C8H6F3N5O2 (P-1): theory against experiment

Volume: calculated: r2SCAN+rVV10 10.08 Å³/atom | measured: 11.22 Å³/atom (298 K, diffraction)